Simulation summary

ordered HgSn0.5Ge0.5P2 [I-4] | PBEsol | volume 23.6 Å³/atom
Pt2Mo-type VNi2 | PBEsol | volume 11.0 Å³/atom; vs lab value: volume 11.57 Å³/atom (diffraction)
Pt4Cu3Al [I4/mmm], (001)-plane biaxial strain: -1% | MACE-MPA-0 (machine-learned potential) | volume 13.9 Å³/atom
zinc metatitanate [I4/mcm] | PBEsol | volume 10.4 Å³/atom
TaWN2 [P-3m1] | r2SCAN | volume 10.4 Å³/atom
Li2CdSiS2Se2 [Fmm2] | MACE-MPA-0 (machine-learned potential) | volume 22.8 Å³/atom
anatase TiO2 [I41/amd], -1% uniaxial strain along [100] | r2SCAN | volume 11.4 Å³/atom; vs lab value: unstrained TiO2 (I41/amd): volume 11.36 Å³/atom (diffraction)
AuGaO2 [P63/mmc] | MACE-MPA-0 (machine-learned potential) | volume 12.6 Å³/atom
Nb2Re2S7Te [Pm] | rVV10 | volume 19.9 Å³/atom
ordered In0.5Al0.5P0.25As0.75 [P3m1] | PBEsol | volume 24.8 Å³/atom
ordered MoSe0.25Te1.75 [Pm] | r²SCAN+rVV10 | volume 25.2 Å³/atom
Y4Sb3S [Pmm2], (100)-plane biaxial strain: +1% | r2SCAN | volume 29.0 Å³/atom